DFT results

[DFT-r2SCAN] skutterudite cobalt triarsenide in Im-3, No. 204, at T = 300 K: phononic part of the thermal conductivity = 24 W/m-K, isotope-pure lattice thermal conductivity (LTC) = 24 W/m-K, κL at 100 nm grain size = 10 W/m-K, lattice thermal diffusivity αL = 11 mm²/s, constant-volume volumetric heat capacity ρc_v = 2.19 MJ/(m³ K), mode-heat-capacity-weighted average anharmonic linewidth as a percentage of frequency = 0.23; vs experiment: thermal conductivity = 12.5 W/(m K) (polycrystal, 99.6% dense, 295 K, measured total)